Simulation summary

formula & space group & experiment & theory & calculated largest eigenvalue gap in the neighborhood of the Fermi level [eV] & calculated energy separation between the highest filled and lowest empty states [eV] \\
\hline
AgAlS$_2$ & P3m1, trigonal & AgAlS2 (I-42d): band gap = 3.13 eV (single crystal, room-temperature gap) & LDA & 1.635 & 1.635 \\